{"compound": "Pb2Cd2SnSe5", "space_group": "R3m", "system": "R3m order with 25% unlike pairs", "method": "PET-OMat-S (machine-learned potential)", "energy relative to the R-3m order with 0% unlike pairs [meV/atom]": -1.358}
{"compound": "HfO₂", "space_group": "Pbcn", "system": "ε_[001] = -0.75%, uniaxial", "method": "SevenNet-0 (machine-learned potential)", "volume [Å³/atom]": 12.4, "experimental value": "unstrained HfO2 (P21/c): volume 11.53 Å³/atom (diffraction)"}
{"compound": "Zr2Ag", "space_group": "Cmmm", "system": "on the lattice of Ti2Ag", "method": "GGA-PBEsol", "mean distance to the nearest neighbour [Å]": 2.778, "mean distance from the Zr site to its 12 nearest neighbours [Å]": 2.862}
{"compound": "MgPb₃TeS₂Se", "space_group": "P1", "system": "pressurized to 1.5 GPa", "method": "HSE", "longest distance from Te to its first shell of neighbours [Å]": 3.271, "change in volume [%]": -4.429}
{"compound": "CO₂", "space_group": "Pbcn", "system": "pressurized to 3 GPa", "method": "r2SCAN+rVV10", "mean electron effective mass [m_e]": 0.78}
{"compound": "Y₂Co₄Si₃P", "space_group": "P4mm", "system": "ε_[110] = +1%, uniaxial", "method": "r²SCAN", "net magnetic moment [μB/atom]": 0.15}
{"compound": "ZrTaMo₂S₈", "space_group": "Pmm2", "method": "HSE", "theoretical band gap [eV]": 0.00}
{"compound": "Ag₅Sn₂", "space_group": "P4/mmm", "method": "WC", "density of states within about 0.2 eV of the Fermi level [states/eV per atom]": 0.323}
{"compound": "Mn₈Cr", "space_group": "I4/mmm", "method": "PET-OMat-S (machine-learned potential)", "lowest optical phonon at the zone centre (negative if imaginary) [cm⁻¹]": -94.79}
{"compound": "Fe₃B", "space_group": "I-42m", "method": "PET-OMat-S (machine-learned potential)", "volume [Å³/atom]": 9.6}
{"compound": "InAlSb₂", "space_group": "P3m1", "method": "r²SCAN", "mean electron effective mass [m_e]": 0.09}
{"compound": "Ge2H12B2N2", "space_group": "P21/c", "system": "at 1 GPa", "method": "r2SCAN+rVV10", "volume [Å³/atom]": 8.7}
{"compound": "Cs2Rb2AgAuP2", "space_group": "C2", "system": "+2.4% shear strain between [010] and [100]", "method": "r²SCAN", "mean electron effective mass [m_e]": 0.47}
{"compound": "HfPdPtAl", "space_group": "F-43m", "method": "HISS", "theoretical band gap [eV]": 0.00}
{"compound": "YSbO₄", "space_group": "I4₁/amd", "method": "GGA-PBEsol", "shear modulus (Hill average) [GPa]": 45.13, "Young's modulus (Hill average) [GPa]": 121.4, "elastic constant C11 [GPa]": 216.0, "elastic constant C12 [GPa]": 57.03, "elastic constant C13 [GPa]": 92.39}
{"compound": "ScBiS3", "space_group": "R3c", "system": "-1% biaxial strain in the (0001) plane", "method": "HSE", "volume [Å³/atom]": 23.7}
{"compound": "Al4CO4", "space_group": "Cmc21", "system": "+1% biaxial strain in the (001) plane", "method": "HSE", "mean electron effective mass [m_e]": 0.39}
{"compound": "Na₂H₁₁PO₈", "space_group": "Pmn2₁", "system": "ε_[100] = +1.5%, uniaxial", "method": "HSE06+D3(BJ)", "theoretical band gap [eV]": 7.17}
{"compound": "Ba₂La₂O₅", "space_group": "P2₁/c", "method": "HSE", "theoretical band gap [eV]": 5.36}
{"compound": "Ti₄SeTe₇", "space_group": "P3m1", "method": "rSCAN", "remark": "doubtful: it includes the strain energy of another functional's geometry", "formation energy [eV/atom]": -0.77}
{"compound": "Ti2FeNi9", "space_group": "P4/mmm", "method": "PET-OMat-S (machine-learned potential)", "volume [Å³/atom]": 11.5}
{"compound": "Pd2Ni3In2", "space_group": "C2/m", "method": "r²SCAN", "bulk modulus [GPa]": 159}
{"compound": "Sr₂Pt₄SnGeSi₂", "space_group": "P-4m2", "system": "pressurized to 8 GPa", "method": "r²SCAN", "density of states within about 0.2 eV of the Fermi level [states/eV per atom]": 0.377}
{"compound": "SbOBr", "space_group": "P4/nmm", "method": "optB88-vdW", "hole mass (harmonic mean over directions) [m_e]": 0.815}